First-principles data

## aluminium trichloride, neutral Al on the Cl site in a sheet, 32-atom cell
r2SCAN meta-GGA results
theoretical widest gap in the density of states around EF: 2.288 eV
theoretical HOMO-LUMO energy gap ΔEHL: 2.016 eV

## GaB5As6 (Cm)
PBE0@PBE results
theoretical widest gap in the density of states around EF: 1.812 eV
theoretical HOMO-LUMO energy gap ΔEHL: 1.812 eV

## potassium tin chloride KSn2Cl5 (Fmmm)
PBEsol0 results
theoretical widest gap in the density of states around EF: 4.639 eV
theoretical HOMO-LUMO energy gap ΔEHL: 4.639 eV

## ordered Ge0.25Si0.75 (R3m), +1% in-plane biaxial strain, (0001)-oriented (pseudocubic {111})
GGA-PBE results
theoretical widest gap in the density of states around EF: 0.511 eV
theoretical HOMO-LUMO energy gap ΔEHL: 0.511 eV

## BN (P-6m2), neutral N interstitial, 48-atom cell
HSE06 hybrid DFT results
theoretical widest gap in the density of states around EF: 4.753 eV
theoretical HOMO-LUMO energy gap ΔEHL: 0.000 eV
net magnetic moment of the simulation cell (spin only): 1 μB
maximum atom-resolved spin moment: 0.159 μB
experiment: undoped BN (P-6m2): optical gap = 6.04 eV (deep-UV cryogenic micro-photoluminescence of the exciton)

## ordered Sn0.25Ge0.75Se (Pm), neutral Se vacancy (V_Se) (site 4 of 4), 32-atom simulation cell
rev-vdW-DF2 results
theoretical widest gap in the density of states around EF: 0.481 eV
theoretical HOMO-LUMO energy gap ΔEHL: 0.481 eV

## Al3BN4 (P-42m), neutral Al vacancy (V_Al) (site 1 of 2), +2.4% biaxial strain in the (001) plane, 32-atom supercell
GGA-PBEsol results
theoretical widest gap in the density of states around EF: 2.357 eV
theoretical HOMO-LUMO energy gap ΔEHL: 0.397 eV

## scandium aluminum antimonide ScAlSb2 (R3m), neutral Al vacancy (V_Al), 28-atom simulation cell
GGA-PBE results
theoretical widest gap in the density of states around EF: 0.479 eV
theoretical HOMO-LUMO energy gap ΔEHL: 0.000 eV

## Ga2AlPAs2 (Imm2)
HSE06@PBE results
theoretical widest gap in the density of states around EF: 1.813 eV
theoretical HOMO-LUMO energy gap ΔEHL: 1.813 eV

## SiGe5N8 (Pm), C substituting for N (site 5 of 8), 1 in 16
AM05 results
theoretical widest gap in the density of states around EF: 1.538 eV
theoretical HOMO-LUMO energy gap ΔEHL: 0.442 eV

## kieserite-type MgH2SeO5 (C2/c), S atom occupying a Se lattice site (S_Se), substitution level 1/4
HSE06@PBE results
theoretical widest gap in the density of states around EF: 5.552 eV
theoretical HOMO-LUMO energy gap ΔEHL: 5.552 eV

## Ga3Te2Se (Cm), As atom occupying a Te lattice site (As_Te) (site 1 of 4), doped with 12.5% arsenic
DFT-LDA results
theoretical widest gap in the density of states around EF: 0.440 eV
theoretical HOMO-LUMO energy gap ΔEHL: 0.000 eV
experiment: Ga3Te2Se (alloy, C2/m): band gap = 1.78 eV (nanostructure, room-temperature photoluminescence)

## ordered Ge0.25Si0.75O2 (Pmmm)
PBE0 results
theoretical widest gap in the density of states around EF: 6.584 eV
theoretical HOMO-LUMO energy gap ΔEHL: 6.584 eV

## ordered ZnS0.5Se0.5 (P3m1), neutral antisite Se on the S sublattice (Se_S), 36-atom simulation cell
PBE+D3(BJ) results
theoretical widest gap in the density of states around EF: 1.904 eV
theoretical HOMO-LUMO energy gap ΔEHL: 1.904 eV

## MgZnO2 (C2/m), In substituting for Zn (site 2 of 2), 1 in 6
GGA-PBEsol results
theoretical widest gap in the density of states around EF: 1.475 eV
theoretical HOMO-LUMO energy gap ΔEHL: 0.000 eV
experiment: Mg0.5Zn0.5O (alloy): band gap = 4.5 eV (film, metastable solid solution)

## SnGe2SiO8 (Imm2), neutral Ge vacancy (V_Ge) (site 2 of 2), 36-atom simulation cell
GGA-PBEsol results
theoretical widest gap in the density of states around EF: 1.940 eV
theoretical HOMO-LUMO energy gap ΔEHL: 0.000 eV

## CsRbClI (P4mm)
HSE06@PBE results
theoretical widest gap in the density of states around EF: 5.064 eV
theoretical HOMO-LUMO energy gap ΔEHL: 5.064 eV

## wurtzite zinc telluride, neutral Te vacancy (V_Te), 36-atom simulation cell
HSE06@PBE results
theoretical widest gap in the density of states around EF: 2.083 eV
theoretical HOMO-LUMO energy gap ΔEHL: 2.083 eV
experiment: ZnTe (P63mc): band gap = 2.3 eV (nanostructure, micro-photoluminescence of single nanowires at room temperature)

## magnesium cadmium zinc oxide MgCdZn2O4 (Pm), Al atom occupying a Zn lattice site (Al_Zn) (site 1 of 2), substitution level 1/8
r2SCAN meta-GGA results
theoretical widest gap in the density of states around EF: 1.311 eV
theoretical HOMO-LUMO energy gap ΔEHL: 0.000 eV

## ordered Hg0.5Mg0.5S (P3m1), neutral S vacancy (V_S) (next to 3 Hg and 1 Mg), 36-atom simulation cell
HSEsol results
theoretical widest gap in the density of states around EF: 2.185 eV
theoretical HOMO-LUMO energy gap ΔEHL: 2.185 eV

## Cd2Zn3S4Se (Cm)
HSE06@PBE results
theoretical widest gap in the density of states around EF: 1.556 eV
theoretical HOMO-LUMO energy gap ΔEHL: 1.556 eV

## rock-salt CaS (Fm-3m)
GGA-PBEsol results
theoretical widest gap in the density of states around EF: 2.189 eV
theoretical HOMO-LUMO energy gap ΔEHL: 2.189 eV
experiment: band gap = 4.52 eV (cubic, single crystal, indirect, optical absorption)

## ordered In0.5Al0.5Sb (P3m1)
DFT-LDA results
theoretical widest gap in the density of states around EF: 0.471 eV
theoretical HOMO-LUMO energy gap ΔEHL: 0.471 eV

## GeO2 (germanium dioxide) (Cmmm), B atom occupying a Ge lattice site (B_Ge) (site 2 of 2), biaxial ε∥ = +0.75% on (110), 25% B
PBE0 results
theoretical widest gap in the density of states around EF: 1.579 eV
theoretical HOMO-LUMO energy gap ΔEHL: 1.423 eV
net magnetic moment of the simulation cell (spin only): 1 μB
maximum atom-resolved spin moment: 0.523 μB
experiment: undoped GeO2 (rutile, P42/mnm): band gap = 4.68 eV